Calculated properties

lithium platinate (Li2PtO3) (C2/m, no. 12); PBEsol; theoretical E_g^dir: 1.994 eV [observed: band gap = 2.3 eV (UV-visible reflectance)]
Cs2KCo3Se6 (C2/m, no. 12), +2.4% biaxial strain parallel to (100), zero out-of-plane strain; B1WC; theoretical E_g^dir: 1.812 eV
Na4H2O2BrCl (Pm), -2% uniaxial strain along [010]; CAM-B3LYP; theoretical E_g^dir: 7.607 eV; E_strain: 1.269 meV atom⁻¹; σ (uniaxial, tension positive): -1.309 GPa
CaB2HfO6 (R-3c, no. 167), -2.4% equibiaxial strain in (0001); r2SCAN+SOC; theoretical E_g^dir: 5.655 eV